{"formula": "LaFe7O12", "sg": "Im-3", "xc": "DFT (PBEsol)", "density of states N(E) averaged over approximately E_F ± 0.4 eV [states/eV per atom]": 0.871, "spin polarization near the Fermi level [%]": -77.83}
{"formula": "HfRh₆Sn", "sg": "P4/mmm", "xc": "mBEEF", "volume [A^3/atom]": 14.8}
{"formula": "La₃Cd₂Sn₂", "sg": "Immm", "xc": "r2SCAN meta-GGA", "volume [A^3/atom]": 31.1}
{"formula": "CuNi₅Al₂", "sg": "I4/mmm", "xc": "PBEsol+DMFT", "largest long-lived d-shell local moment in the paramagnetic state [μB]": 0.133, "maximum instantaneous local moment of a d shell [μB]": 1.002, "quasiparticle mass enhancement": 1.511}
{"formula": "CaRu₂BPb₂", "sg": "P4/mmm", "xc": "DFT (PBEsol)", "E_f [eV per atom]": -0.06}
{"formula": "Cu4ReTe3Se", "sg": "Cm", "case": "on the lattice of Cu4MnTe3Se", "xc": "SOGGA11", "density of states N(E) averaged over approximately E_F ± 0.2 eV [states/eV per atom]": 0.943, "max. atomic spin moment m_s [μB]": 0.000}
{"formula": "Ba2NbO4", "sg": "I4/mmm", "xc": "HSEsol", "theoretical energy gap [eV]": 0.00}
{"formula": "CrAg₃Te₄", "sg": "Imm2", "xc": "r2SCAN meta-GGA", "density of states N(E) averaged over approximately E_F ± 0.4 eV [states/eV per atom]": 0.534, "spin polarization near the Fermi level [%]": 29.42, "max. atomic spin moment m_s [μB]": 3.292, "total-energy difference E − E(ordered P4̄3m) [meV/atom]": 4.922}
{"formula": "ZnAl2S2TeSe", "sg": "P1", "xc": "PBEsol+U", "harmonic average of the effective mass of holes over crystal directions [m_e]": 0.893}
{"formula": "AgIn₅", "sg": "P4/mmm", "xc": "DFT (PBEsol)", "lowest zone-center optical phonon frequency (negative if imaginary) [cm⁻¹]": 11.42}
{"formula": "Ba₂MnP₂O₈", "sg": "C2/m", "case": "(001) plane strained biaxially by +0.8%", "xc": "HSE06 hybrid DFT", "CBM effective mass [m_e]": 0.87}
{"formula": "Hf₄Rh₄Sb₃As", "sg": "P4̄3m", "xc": "LAK", "remark": "doubtful", "CBM effective mass [m_e]": 0.36}
{"formula": "Ta₅Mn₄Ni", "sg": "P4/mmm", "case": "(001) plane strained biaxially by +3%", "xc": "r2SCAN meta-GGA", "cell parameter a [Å]": 3.143, "unit-cell edge length c [Å]": 14.84, "theoretical density [g/cc]": 13.40, "mean nearest-neighbour (NN) spacing [Å]": 2.664, "minimum first-shell distance around Ta [Å]": 2.647, "first-shell Ta bond distance (max.) [Å]": 2.693}
{"formula": "Rb2SnClBr5", "sg": "I4mm", "xc": "DFT (PBEsol)", "CBM effective mass [m_e]": 0.32}
{"formula": "C₂P₄O₄Se₃", "sg": "C2/c", "xc": "r²SCAN+D3(BJ)", "theoretical smallest direct gap [eV]": 0.827}
{"formula": "ZrNi₂In₅", "sg": "I4/mmm", "xc": "MACE-MPA-0 (machine-learned potential)", "remark": "without LO-TO splitting", "ω_max(Γ) [cm⁻¹]": 179}
{"formula": "RbScHf2O6", "sg": "P4/mmm", "xc": "DFT (PBEsol)", "remark": "without LO-TO splitting", "ω_max(Γ) [cm⁻¹]": 696}
{"formula": "MgHg3Se2Te2", "sg": "Cmm2", "case": "on the lattice of MgCd3Se2Te2", "xc": "mBJ", "theoretical smallest direct gap [eV]": 0.769}
{"formula": "Sr2HgGe", "sg": "Pm-3m", "xc": "HSE06 hybrid DFT", "theoretical energy gap [eV]": 0.00}
{"formula": "CCl₃F₃Sn", "sg": "C2/m", "xc": "HSE06+D3", "theoretical energy gap [eV]": 5.45}
{"formula": "WCo5", "sg": "Amm2", "case": "on the lattice of WIr5", "xc": "DFT (PBEsol)", "theoretical energy gap [eV]": 0.00}
{"formula": "C₁₀H₁₀AuN₂S₈", "sg": "P1̄", "xc": "rVV10", "volume [A^3/atom]": 13.2, "lab value": "volume = 13.30 Å³/atom (150 K, diffraction)"}
{"formula": "HfZr3Se12", "sg": "Cm", "case": "+3% uniaxial strain along [010]", "xc": "r2SCAN meta-GGA", "harmonic average of the effective mass of holes over crystal directions [m_e]": 0.674}
{"formula": "TlYbSe₂", "sg": "P6₃/mmc", "xc": "HSE06 hybrid DFT", "volume [A^3/atom]": 28.1}
{"formula": "Sr₃Al₂In₄", "sg": "C2/m", "xc": "r2SCAN meta-GGA", "remark": "without LO-TO splitting", "ω_max(Γ) [cm⁻¹]": 262}
{"formula": "Rh₃Ni₃Ru₂Al₈", "sg": "P4/mmm", "case": "ordered, space group P4/mmm, 67% unlike pairs", "xc": "r²SCAN+rVV10", "density of states N(E) averaged over approximately E_F ± 0.4 eV [states/eV per atom]": 0.357, "configurational energy relative to the ordered P4/mmm structure containing 50% unlike pairs [meV/atom]": 12.54}
{"formula": "SbSeBr", "sg": "P6₃mc", "xc": "PBEsol+D3", "E_f [eV per atom]": -0.60}
{"formula": "Ag₆AsPSe₈", "sg": "Pm", "xc": "PET-OMAD-S (machine-learned potential)", "E_f [eV per atom]": -0.05}
{"formula": "AlGaS₂Te", "sg": "Pmm2", "xc": "DFT-LDA", "remark": "doubtful: it includes the strain energy of another functional's geometry", "E_f [eV per atom]": -0.76}
{"formula": "Hf₂ZrTaO₈", "sg": "Pmm2", "xc": "MACE-MPA-0 (machine-learned potential)", "remark": "without LO-TO splitting", "ω_max(Γ) [cm⁻¹]": 925}
{"formula": "GaAl2P3", "sg": "Cc", "case": "+2% uniaxial strain along [100], other dimensions held", "xc": "r2SCAN meta-GGA", "CBM effective mass [m_e]": 0.35}
{"formula": "CdRuNi₂C", "sg": "P4/mmm", "case": "+3% axial strain in the [100] direction", "xc": "r²SCAN+rVV10", "density of states N(E) averaged over approximately E_F ± 0.2 eV [states/eV per atom]": 0.390, "strain-induced change in total energy [meV/atom]": 7.869, "σ_uniaxial (tensile > 0) [GPa]": 6.851}